{"compound": "UThLa6O8Te5", "space_group": "I4mm", "method": "r2SCAN meta-GGA", "cell volume per atom [Å³ per atom]": 22}
{"compound": "AgSbSiO5", "space_group": "C2/c", "method": "r2SCAN meta-GGA", "cell volume per atom [Å³ per atom]": 12}
{"compound": "TaAu3Zn2O6", "space_group": "C2/m", "method": "r2SCAN meta-GGA", "cell volume per atom [Å³ per atom]": 13}
{"compound": "alpha-HfSrSe3", "method": "r²SCAN+rVV10", "cell volume per atom [Å³ per atom]": 25}
{"compound": "Tl2Hf5Te2", "space_group": "I4/mmm", "method": "r²SCAN+rVV10", "cell volume per atom [Å³ per atom]": 25}
{"compound": "Mo6AgTe6", "space_group": "C2/m", "method": "r²SCAN+D4", "cell volume per atom [Å³ per atom]": 25, "lab value": "volume 24.63 Å³/atom (diffraction)"}
{"compound": "GaIn2Na", "space_group": "Pnma", "method": "r²SCAN+rVV10", "cell volume per atom [Å³ per atom]": 24}
{"compound": "CrAgCs2Te4", "space_group": "Fddd", "method": "r²SCAN+rVV10", "cell volume per atom [Å³ per atom]": 37}
{"compound": "GaLaSb2", "space_group": "C222_1", "method": "r²SCAN+rVV10", "cell volume per atom [Å³ per atom]": 28}
{"compound": "LaBi2SbS6", "space_group": "P21/m", "method": "r²SCAN+rVV10", "cell volume per atom [Å³ per atom]": 26}
{"compound": "Sn5ZnHg6Cu11BTe24", "space_group": "P1", "method": "HSEsol", "cell volume per atom [Å³ per atom]": 29}
{"compound": "Th9O10Te8", "space_group": "I4/mmm", "method": "r²SCAN+rVV10", "cell volume per atom [Å³ per atom]": 21}